Task: estimate the MACE-MPA-0 (machine-learned potential) result for ZnSnPAs in P3m1.
Answer: lowest optical phonon at the zone centre (negative if imaginary) 60.86 cm⁻¹

Task: estimate the DFT (PBEsol) result for Cd3MnAs2I2 in P3m1 (uniaxial [1-100] strain of +2%).
Answer: magnetic moment 0.6 μB/atom

Task: estimate the TPSS result for InGaSeTe in Cm (remark: doubtful: it includes the strain energy of another functional's geometry).
Answer: formation energy -0.3 eV/atom

Task: estimate the DFT (PBEsol) result for a sheet of In4TeSeS2 (uniaxial strain of -2% in the sheet plane, transverse to the shortest primitive vector) (remark: doubtful).
Answer: electron affinity 4.4 eV

Q: What does DFT (PBEsol) give for In3Ga4P7 in R3m ((0001) biaxial strain, ε = -1.5%)?
A: The calculated band gap is 0.8 eV.

Q: What does DFT (PBEsol) give for RuMn3S8 in R-3?
A: The magnetic moment is 0.3 μB/atom.

Q: What does PBE+D3 give for LiAuO in I4/mmm (remark: without LO-TO splitting)?
A: The highest zone-center phonon is 681 cm-1.

Task: estimate the DFT-LDA result for Ir4CoCu4Al7 in Cmm2.
Answer: calculated band gap 0.0 eV

Q: What does DFT (PBE) give for ordered Ge0.5Si0.5O2 in C222_1 (strained +3.6% in shear between [010] and [100])?
A: The electron effective mass is 0.54 m_e.

Task: estimate the PET-OMAD-S (machine-learned potential) result for Zn3Al2Ge3N8 in Cmm2.
Answer: formation energy -0.4 eV/atom

When SbBr3 (P212121) is measured, the volume is 34.39 Å³/atom (diffraction).
Task: estimate the DFT (PBEsol) result for SbBr3 in P6_3.
Answer: volume 34 Å³/atom

Q: What does r2SCAN meta-GGA give for ordered Ga0.5Al0.5As in P3m1?
A: The hole mass (harmonic mean over directions) is 0.215 m_e.